DFT results

Crystal	Symmetry	Case	Method	Remark	Result	lab value
rhombohedral YIn(BO3)2	#148	-	r2SCAN	-	bulk elastic modulus 160 GPa	-
beta-sodium metagallate	-	-	HSE06	-	calculated min. direct gap 4.65 eV; calculated band gap with SOC 4.65 eV; mass per unit volume 3.91 g cm⁻³; E_compound − E_competing phases -136 meV per atom	density = 3.91 g/cm³ (β-NaFeO2 type)
monoclinic Ti6ON5	#12	-	r2SCAN	-	mass per unit volume 5.41 g cm⁻³; E_compound − E_competing phases 3 meV per atom; cohesive energy 6.65 eV per atom; density of states at the Fermi energy 0.49 per eV per atom	-
tetragonal iron aluminum silicide (Fe3AlSi2)	#123	-	r2SCAN	-	E_f -0.27 eV per atom	-
monoclinic calcium palladium silicide (Ca3Pd7Si4)	#12	(112) facet	r2SCAN	-	work function Φ 3.80 eV	-
SrCa2O3	P-3m1	(10-12) surface	r2SCAN+rVV10	-	ionization potential 4.04 eV	-
tetragonal strontium ruthenium phosphide (SrRuP)	#129	(001) facet, slab: large	RPBE	-	CO adsorption energy (RPBE) -1.15 eV	-
tetragonal Mg-Ga-Sn compound Mg5GaSn	#123	-	r2SCAN	-	cell volume per atom 22.0 Å³ per atom	-
tetragonal samarium beryllium gallium oxide (Sm2BeGa2O7)	#113	(221) facet	r2SCAN	-	E_surf 1.50 J m⁻²	-
orthorhombic Ba2Sb2O7	#74	-	r2SCAN	-	bulk elastic modulus 139 GPa	-
cubic lanthanum gallium garnet (La3Ga5O12)	#230	Se interstitial (Se_i)	r2SCAN, against HSE06's band edges	-	depth of the donor charge transition level from the CBM 2.47 eV; acceptor ionisation energy (E_A − E_V) 3.65 eV; depth of the deepest CTL from the closest band edge 2.31 eV	-
YAl2N3	Cmc21	-	r2SCAN	-	mass per unit volume 4.12 g cm⁻³; E_compound − E_competing phases 99 meV per atom; cohesive energy 5.92 eV per atom	-
orthorhombic potassium barium orthophosphate (KBaPO4)	#62	-	r2SCAN+rVV10	-	E_f -2.95 eV per atom	-
tetragonal zirconium niobium nitride (ZrNbN)	#129	slab: large	r2SCAN	+0.12 eV on another face	energy of hydrogen adsorption with the regularized-restored SCAN (r²SCAN) functional -1.15 eV	-
hexagonal Nd-Ni-Al compound NdNiAl	#189	-	r2SCAN	4f moments left out	net magnetization 0.00 Bohr magnetons per atom	saturation moment per atom = 0.533 μB (Fe2P type, printed per rare-earth atom)
tetragonal Mg-Zr-Be compound MgZr2Be2(110) surface	#127	-	r2SCAN	-	E_surf 1.81 J m⁻²	-
tetragonal barium gold silicide (BaAu3Si)	#107	(112) facet	RPBE	-	energy of hydrogen adsorption with the revised Perdew–Burke–Ernzerhof (RPBE) functional -0.46 eV; OH adsorption energy (RPBE) -0.91 eV; RPBE ΔΔE_ads (H − OH) 0.46 eV	-
α-zirconium tungstate	-	Sb on the Zr site (Sb_Zr)	r2SCAN, against HSE06's band edges	-	depth of the donor charge transition level from the CBM 1.83 eV; acceptor ionisation energy (E_A − E_V) 3.36 eV; depth of the deepest CTL from the closest band edge 1.83 eV	-
monoclinic zirconium vanadium carbide (ZrV5C6)	#12	(131) facet	r2SCAN	-	energy of hydrogen adsorption with the regularized-restored SCAN (r²SCAN) functional -0.28 eV; energy of chlorine adsorption with the regularized-restored SCAN (r²SCAN) functional -1.56 eV; r2SCAN adsorption energy of H relative to that of Cl 1.28 eV	-
tetragonal Fe-Co compound Fe5Co4(110) surface	#139	-	RPBE	-	energy of carbon adsorption with the revised Perdew–Burke–Ernzerhof (RPBE) functional 1.571 eV; CH3 adsorption energy (RPBE) 0.65 eV; RPBE ΔΔE_ads (C − CH3) 0.92 eV	-
orthorhombic sodium copper zirconium selenide (NaCuZrSe3)	#62	-	HSE06	-	calculated min. direct gap 1.04 eV	optical gap = 1.0 eV (at an unstated temperature, by diffuse reflectance, on a powder)
ScAuAl2	Cmcm	(130) surface	r2SCAN+rVV10	-	work function Φ 4.19 eV	-
orthorhombic Ca-Pd-Ga compound Ca3Pd2Ga9(100) surface	#71	-	r2SCAN+rVV10	-	E_surf 1.22 J m⁻²	-
orthorhombic lead zinc oxide (Pb2ZnO5)	#63	-	HSE06	-	calculated min. direct gap 1.03 eV; calculated band gap with SOC 0.86 eV; mass per unit volume 8.04 g cm⁻³; E_compound − E_competing phases 61 meV per atom	-